Calculations on rutile titanium dioxide in P42/mnm, No. 136 (-1% (001) biaxial strain) with HSEsol yield a calculated smallest direct gap of 3.290 eV. As measured, unstrained TiO2 (rutile, P42/mnm) has a smallest direct gap of 3.2 eV.
With PBE+D3(BJ), we obtain for 3R-molybdenum diselenide in R3m, No. 160 (-1% (0001) biaxial strain) an energy relative to the unstrained cell of 2.878 meV/atom and a mean in-plane stress, positive in tension of -2.255 GPa.
With PBEsol, we obtain for gold(I) fluoride in Fm-3m, No. 225 a calculated band gap of 0.00 eV.
Calculations on Pb2In2O5 in Ima2, No. 46 with r2SCAN yield a hole mass (harmonic mean over directions) of 1.266 m_e.
Calculations on TaNb2C3 in P-6m2, No. 187 with LDA (remark: doubtful: it includes the strain energy of another functional's geometry) yield a formation energy of -0.22 eV/atom.
With BLYP, we obtain for a sheet of BiSbS3 (+2.4% biaxial strain in its plane) a calculated band gap of 1.09 eV.
With PBE+D3(BJ), we obtain for SnSSe in P3m1, No. 156 (lattice parameters set to GeSSe values) a calculated band gap of 0.23 eV. In experiments on SnSSe (alloy, P-3m1), the band gap is 1.59 eV (nanostructure, diffuse reflectance).
With LDA, we obtain for CoNiCu2 in R-3m, No. 166 a net magnetic moment of 0.39 μB/atom.
Calculations on Cd3SSe2 in P-3m1 with MACE-MPA-0 (machine-learned potential) yield a bulk modulus of 61 GPa.
With PBE, we obtain for vanadium(III) bromide in R-3, No. 148 a largest spin moment on one atom of 1.855 μB.
Calculations on TiSiO4 in I-4 with rigid-ion Morse (force field) yield a bulk modulus of 109 GPa.
Calculations on Zn2SSe in Pmn21, No. 31 (+1.6% (010) biaxial strain) with PBEsol yield a calculated smallest direct gap of 1.478 eV.
With LAK, we obtain for Ba2ZrTiO6 in Fm-3m, No. 225 a volume of 14.1 Å³/atom.
Calculations on ScInAl2O6 in R3, No. 146 (-2% (11-20) biaxial strain) with RPBE yield a volume of 10.2 Å³/atom.
Calculations on lead bromide in Cmce, No. 64 (+2% (001) biaxial strain) with r2SCAN+rVV10 (remark: without LO-TO splitting) yield a highest zone-center phonon frequency of 141 cm-1.
With LDA, we obtain for Pb2TiHfO6 in Pmm2 (-1% biaxial strain in the (001) plane) a longest distance from Ti to its first shell of neighbours of 1.999 Å and a strain normal to the (001) plane of 1.315 %.
Calculations on GeSi3O8 in C2, No. 5 (-1.6% uniaxial deformation along [010]) with HSE06@PBE yield a calculated smallest direct gap of 6.843 eV.
With LDA, we obtain for GeSb2O6 in P-31m an elastic constant C13 of 69.57 GPa, an elastic constant C33 of 109.3 GPa, an elastic constant C44 of 43.73 GPa, a Poisson's ratio (Hill average) of 0.311, a longitudinal speed of sound in a polycrystal of 5.530 km/s and a transverse speed of sound in a polycrystal of 2.894 km/s.
With HSE06@PBE, we obtain for Mo2SeTe3 in P3m1 (-1.5% biaxial strain in the (0001) plane) a calculated smallest direct gap of 1.462 eV.
Calculations on CdZnSeS in Pmm2, No. 25 (-3% (001) biaxial strain) with Stillinger-Weber (force field) yield a volume of 23.0 Å³/atom.
Calculations on a sheet of SnS2 with PET-MAD-S 1.6 (machine-learned potential) (remark: without LO-TO splitting) yield a highest zone-center phonon frequency of 367 cm-1.
With PBEsol, we obtain for hexagonal-diamond germanium (+2.4% uniaxial deformation along [11-20]) an energy relative to the unstrained cell of 4.575 meV/atom and a uniaxial stress, positive in tension of 2.679 GPa.
Calculations on YLu3Ni4Sb4 in P-43m, No. 215 (at 12 GPa) with r2SCAN yield a volume of 18.5 Å³/atom.
Calculations on FeCoPdNi in Pmmm (+3% uniaxial strain along [010]) with BLYP yield a calculated band gap of 0.00 eV.
Calculations on strontium titanate in R3m, No. 160 with r2SCAN yield a volume of 12.0 Å³/atom. Experimentally, SrTiO3 (Pm-3m) has a volume of 11.85 Å³/atom (diffraction).
Calculations on cubic strontium zirconate with MACE-MPA-0 (machine-learned potential) yield a volume of 14.8 Å³/atom. In the lab, SrZrO3 (Pnma) shows a volume of 13.79 Å³/atom (diffraction).
Calculations on ScNbH2 in Pmmm, No. 47 with PBE yield a volume of 11.6 Å³/atom.
With LDA, we obtain for Cs2Al2SO3 in R-3m, No. 166 a volume of 19.6 Å³/atom.
Calculations on BaSr2Hf3O9 in P-3m1 with PBEsol yield a formation energy of -3.38 eV/atom.
With r2SCAN+rVV10, we obtain for iron telluride in Cmme, No. 67 a calculated band gap of 0.00 eV.
With PBEsol, we obtain for HfZrN2 in P4/mmm, No. 123 (P4/mmm ordering, 22% unlike pairs) a volume of 11.6 Å³/atom.
With rVV10, we obtain for TiMoS2Se2 in P3m1, No. 156 a calculated band gap of 0.00 eV.